First-principles data

* tetratantalum hafnium pentacarbide (space group No. 87): r²SCAN formation energy -0.84 eV atom⁻¹
* (0 0 1)-oriented nickel tungsten oxide surface (space group No. 14), 10.0-Å-thick slab: HSE ionization energy 8.04 eV
* SrRh6Ge3Si (space group P-6m2), neutral Si interstitial, 33-atom cell: mBEEF DOS near E_F (about ±0.4 eV) 0.364 states/eV per atom
* LaPd₆Si₄ (space group No. 187), Al_Si defect (9-fold site), site fraction 1/12: r²SCAN DOS near E_F (about ±0.4 eV) 0.406 states/eV per atom
* BeZnTe2 (space group P-4m2), neutral Zn vacancy, 32-atom cell, from the pure elements: GGA-PBEsol formation energy 2.14 eV
* ScAg₂Al₃ (space group No. 191): r²SCAN lattice constant a 5.346 angstrom, cell length c 4.323 angstrom, density 5.303 g cm⁻³, mean NN distance 2.728 angstrom, mean nearest-neighbour (NN) distance of silver for a coordination number of 6 2.656 angstrom
* Ta₃Pd (space group No. 223), neutral Vac_Pd defect, 32 atoms per supercell: GGA-PBEsol DOS near E_F (about ±0.4 eV) 0.962 states/eV per atom
* SrZnSi (space group No. 194): optB86b-vdW calculated energy gap 0.00 eV
* modified-fluorite ruthenia, As_Ru defect, site fraction 1/8: r²SCAN lattice constant a 4.827 angstrom, average of the 6 shortest interatomic distances from the doping site 1.893 angstrom, per-atom volume change ΔV/V_0 -0.680 %
* Sc₈P₂TeSeS₄ (space group No. 12): r²SCAN DOS near E_F (about ±0.4 eV) 0.465 states/eV per atom, E_mix (ref. Sc₄PSeS₂ and Sc₄PTeS₂, both Imma) -11.62 meV atom⁻¹
* La₄PtSeS₂ (space group No. 10), neutral Vac_S defect (site 1 of 2), 32 atoms per supercell: r²SCAN+D3(BJ)+SOC DOS near E_F (about ±0.4 eV) 0.702 states/eV per atom
* rutile MoO2 (space group P42/mnm), (101) surface, 5.2 Å film: LDA work function 4.81 eV; vs measured: MoO2 (P21/c): work function 5.9 eV (photoemission spectroscopy)
* HfTaN (space group P4/nmm), (100) surface, 8.2 Å film: vdW-DF-cx (remark: doubtful: it includes the strain energy of another functional's geometry) surface energy per unit area 3.00 J/m^2
* ZrSn₂O₆ (space group No. 162), neutral Vac_Sn defect, 27 atoms per supercell: DD-PBE0 calculated widest band gap in the vicinity of the Fermi level 2.591 eV, calculated energy gap between occupied and unoccupied states 0.000 eV, net spin magnetic moment per cell 4 μ_B, largest on-site spin moment 0.426 μ_B
* Zr₂Pt₃Se₁₀ (space group No. 164), As_Se defect (site 4 of 5), site fraction 1/30: HSE06+D3(BJ) DOS near E_F (about ±0.4 eV) 0.105 states/eV per atom
* Cd₅S₂Te₃ (space group No. 44): Stillinger-Weber (force field) K_0 49 GPa
* BaCrO4 (space group I41/amd), (110) surface, 8.3 Å film: r²SCAN electron affinity 4.46 eV
* ZrPd₄Al₃ (space group No. 166): PET-OMat-S (machine-learned potential) atomic volume 15.8 Å3/atom
* Na₃LiB₄C₄ (space group No. 187): GGA-PBEsol atomic volume 9.1 Å3/atom
* P₄N₃Cl₁₁ (space group No. 146), Si_N defect, site fraction 1/6: r²SCAN cell length c 15.21 angstrom, average of the 2 shortest interatomic distances from the doping site 2.274 angstrom, per-atom volume change ΔV/V_0 6.791 %
* chalcopyrite CGSe, S_Se defect, site fraction 1/16: HSE calculated widest band gap in the vicinity of the Fermi level 1.403 eV, calculated energy gap between occupied and unoccupied states 1.403 eV; vs measured: undoped CuGaSe2 (I-42d): band gap 1.7 eV (experimental value quoted from Samanta)
* Ti₄Ni₂P₃ (space group No. 38): MACE-MPA-0 (machine-learned potential) lowest zone-center optical phonon frequency (negative if imaginary) 137.7 cm^-1
* (0 0 1)-oriented PdCuSn surface (space group No. 139), 20.3-Å-thick slab: r²SCAN work function 4.52 eV
* (0 0 1)-oriented SrAgBi surface (space group No. 129), 15.0-Å-thick slab: r²SCAN surface energy per unit area 0.36 J/m^2